Simulation summary

Formula, Space group, System, expt., Theory, Remark, Result
YMn2Ga2C, P4/mmm, -, -, HISS, -, transverse speed of sound in a polycrystal 3.314 km/s; elastic Debye temperature 436.4 K
AgTlTe₂, "C2/m, no. 12", -, -, hybrid DFT (HSE06), -, density of states within about 0.4 eV of the Fermi level 0.558 states/eV per atom
La₂Zr₂BiPb, "Imma, no. 74", -, -, DFT-PBEsol, -, formation energy -0.53 eV/atom
BeO, P42/mnm, "+4.5% uniaxial strain along [100], other dimensions held", "unstrained BeO (bromellite, P63mc): band gap = 10.2 eV", DFT-PBEsol, -, calculated smallest direct gap 6.738 eV
W₂IrNi, "P4/mmm, no. 123", at the lattice parameters of W₂IrRh, -, MS-PBEl, -, density of states within about 0.2 eV of the Fermi level 0.866 states/eV per atom; mean Fermi velocity 3.906 10⁵ m/s
MnTiF6, Fm-3m, +2% uniaxial strain along [111], -, hybrid DFT (HSE06), -, magnetic moment 0.62 μB/atom
MgO, "Fm3̄m, no. 225", "biaxial ε_∥ = +2.4%, (110) plane", "unstrained MgO (Fm-3m): volume = 9.31 Å³/atom (296 K, diffraction)", BEEF-vdW, -, volume 10.1 Å³/atom
SnSe₂, "I4̄2d, no. 122", -, -, AM05, without LO-TO splitting, highest zone-center phonon 240 cm-1